Computed values

With SevenNet-l3i5 (machine-learned potential), we obtain for O_N in tetragonal GaCaN (space group P4/nmm, #129) (1 in 8) a substitution energy of -3.11 eV.

Calculations on a film, in (001) orientation, of NiFe2O3 (about 13 Å thick, with Cr for the outermost Fe) with GGA-PBE (remark: doubtful) yield a work function of 2.73 eV.

Calculations on orthorhombic Cs2SiAs2 (space group Ibam, #72) with GGA-PBEsol yield a lattice constant a of 7.544 Å, a lattice constant b of 14.42 Å and a lattice constant c of 6.416 Å. Measurements on Cs2SiAs2 (Ibam) find a = 7.571, b = 14.425, c = 6.42 Å (on the paper's own axes).

With r2SCAN+rVV10, we obtain for a 2D slab of rhombohedral In2Te3 (space group R-3m, #166) (1 layer) a density of states within about 0.2 eV of the Fermi level of 0.314 states/eV per atom.

Calculations on Ga_Al (4-fold site) in θ-Al2O3 (1 in 16) with HSE06@PBE yield a calculated widest gap near the Fermi level of 6.021 eV and a calculated gap between filled and empty levels of 6.021 eV. In the lab, undoped Al2O3 (θ, C2/m) shows a band gap of 7.4 eV.

With GGA-PBEsol, we obtain for the (11-20) trigonal ordered Hg0.5Zn0.5Se0.5Te0.5 surface (space group P3m1, #156) (6.5 Å film) an electron affinity of 4.12 eV.

With PET-OMat-S (machine-learned potential), we obtain for neutral V_As (site 5 of 5) in trigonal GaIn5PAs5 (space group P3m1, #156) (36-atom cell, from the pure elements) a formation energy of 2.04 eV.

With GGA-PBE, we obtain for neutral V_Cr in rhombohedral perovskite CrLaO3 (30-atom cell) (remark: doubtful: the moment doesn't fit the electron count, so bands are partly filled on this k-mesh) a net spin moment of the cell of 0.933 μB and a largest spin moment on one atom of 2.413 μB.

Calculations on Al_Ge in orthorhombic TaTiSiGe (space group Pmm2, #25) (12.5% Al) with GGA-PBE yield a density of states within about 0.4 eV of the Fermi level of 0.506 states/eV per atom.

With GGA-PBE, we obtain for the (11-20) rhombohedral AlGaNP surface (space group R3m, #160) (5.3 Å film) an ionization potential of 5.27 eV.

With r²SCAN, we obtain for the (010) orthorhombic ordered Sn0.5Si0.5O2 surface (space group Cmmm, #65) (6.4 Å film) a surface energy of 1.23 J/m².

Calculations on a neutral Mg-on-Zn antisite (site 2 of 2) in MgZn5O6 (space group P31m) (36-atom cell) with GGA-PBE yield a mean outward shift of the defect site's first shell of neighbours of -0.020 Å and a largest shift of a host atom of 0.033 Å.

Calculations on the (100) monoclinic MoAs2 surface (space group C2/m, #12) (7.9 Å film) with LDA yield a density of states within about 0.2 eV of the Fermi level of 0.666 states/eV per atom.

With HSE06@PBE, we obtain for KI (space group Fm-3m) a calculated band gap of 4.93 eV. Measurements on it find a band gap of 6.07 eV (NaCl structure).

With GGA-PBEsol, we obtain for neutral V_Co in spinel Cr2CoO4 (28-atom cell) a mean outward shift of the defect site's first shell of neighbours of 0.142 Å and a largest shift of a host atom of 0.144 Å.

Calculations on Cl substituting for O (next to 3 Pt) in IrPtO4 (space group P-3m1) (under -1.6% of biaxial strain in the (0001) plane, 25% Cl) with PBE+D3(BJ) yield a lattice constant a of 3.094 Å, a lattice constant c of 9.525 Å and a change in volume per atom of 11.82 %.

Calculations on rhombohedral ZrCdN2 (space group R-3m, #166) with GGA-PBEsol yield a lattice constant a of 3.307 Å and a lattice constant c of 16.06 Å.

With HSEsol, we obtain for a neutral P vacancy in K3P (space group P63/mmc) (24-atom cell) (remark: doubtful) a net spin moment of the cell of 0.500 μB and a largest spin moment on one atom of 0.013 μB.

With GGA-PBE, we obtain for a neutral As vacancy (next to 4 Ga) in InGa3As2Sb2 (space group P3m1) (under +1.6% of biaxial strain in the (0001) plane, 32-atom cell) a mean outward shift of the defect site's first shell of neighbours of -0.026 Å and a largest shift of a host atom of 0.642 Å.

Calculations on a (001) film of Nb (about 12 Å thick, with Ti for the outermost Nb) with r2SCAN+rVV10 yield a density of states within about 0.2 eV of the Fermi level of 1.230 states/eV per atom.

Calculations on the (100) tetragonal BSbO4 surface (space group I-4, #82) (9.6 Å film) with MACE-MPA-0 (machine-learned potential) yield a surface energy of 1.05 J/m².

Calculations on neutral H_i in trigonal ordered GaTe0.25Se0.75 (space group P3m1, #156) (32-atom cell) with PBE+D3(BJ) yield a largest shift of a host atom of 0.359 Å.

With r²SCAN, we obtain for the (10-10) rhombohedral Al2Ru4NbTi surface (space group R-3m, #166) (6.2 Å film) a work function of 4.20 eV.

With r²SCAN, we obtain for the (11-20) trigonal Sn2CuCo surface (space group P-3m1, #164) (8.0 Å film) (remark: doubtful: it includes the strain energy of another functional's geometry) a surface energy of 1.28 J/m².

Calculations on a 2D slab of monoclinic Sn2TaS5Se (space group Cm, #8) (1 layer) with r2SCAN+rVV10 yield a formation energy of -0.68 eV per atom.

Calculations on trigonal ZnCuSSe (space group P3m1, #156) with PET-OMat-S (machine-learned potential) yield a formation energy of -0.44 eV per atom.

Calculations on neutral Cu_i in monoclinic ordered Ge2.5Si0.5N4 (space group Pm, #6) (28-atom cell, from the pure elements) with MS2 (remark: doubtful: it includes the strain energy of another functional's geometry) yield a formation energy of 3.55 eV.

With GGA-PBEsol, we obtain for the (100) tetragonal NiCoHfSi2 surface (space group I-4m2, #119) (7.4 Å film) a surface energy of 2.59 J/m².

Calculations on the (001) surface of rock-salt NbC (space group Fm-3m) (11.2 Å film) with GGA-PBEsol yield a work function of 3.66 eV. When NbC (Fm-3m) is measured, the work function is 4.02 eV (298 K).

Calculations on Sb_Ge (2-fold site) in orthorhombic ordered Sn0.5Si1.5GeC (space group Pmm2, #25) (under +3% of biaxial strain in the (001) plane (on the ordered crystal's own axes), 1 in 8) with PET-MAD-S 1.6 (machine-learned potential) yield a substitution energy of 0.04 eV.

With GGA-PBEsol, we obtain for a film, in (100) orientation, of HfO2 (about 9 Å thick) an ionization potential of 5.03 eV.

Calculations on the (110) zinc-blende Si0.5Ge0.5 surface (9.9 Å film, hydrogen-capped) with LDA yield an electron affinity of 3.64 eV.